Simulation summary

Q: What does HSE03 give for MgZn3O4 (P3m1)?
A: The calculated band gap is 2.66 eV.
In the lab, MgZn3O4 (alloy, P63mc) shows a band gap of 3.83 eV (film, optical absorption).

Task: estimate the DFT-PBE result for a Va(N)⁰ center (site 1 of 2) in AlIn5N2Sb4 (Pm) (24-atom cell, from the pure elements).
Answer: defect formation energy -0.34 eV

Task: estimate the r²SCAN+D3(BJ) result for a sheet of GaS (R3m) (1 layer).
Answer: ionization potential 6.56 eV
Experimentally, GaS (P63/mmc) has an ionisation energy of 6.5 eV (ultraviolet photoemission in ultrahigh vacuum).

Task: estimate the DFT-PBEsol result for the (100) surface of GeRe2Si (P2_1) (4.8 Å film).
Answer: surface energy 1.83 J/m²

Task: estimate the DFT (LDA) result for an I(S) center (site 3 of 8) in S4SnZr (P3m1) (1 in 24) (remark: doubtful: it includes the strain energy of another functional's geometry).
Answer: substitution energy 0.36 eV

Task: estimate the HSE06@PBE result for the (110) surface of BrFNa2 (P4/mmm) (11.2 Å film).
Answer: calculated smallest direct gap 6.149 eV

Q: What does DFT-PBEsol give for a F(i)⁰ center in Al2F8KRb (Cmmm) (24-atom cell)?
A: The net spin moment of the cell is 1 μB and the largest spin moment on one atom is 0.541 μB.

Task: estimate the DFT-HSE06 result for a 2D form of Ga2SSe.
Answer: calculated widest gap near the Fermi level 2.918 eV and calculated gap between filled and empty levels 2.918 eV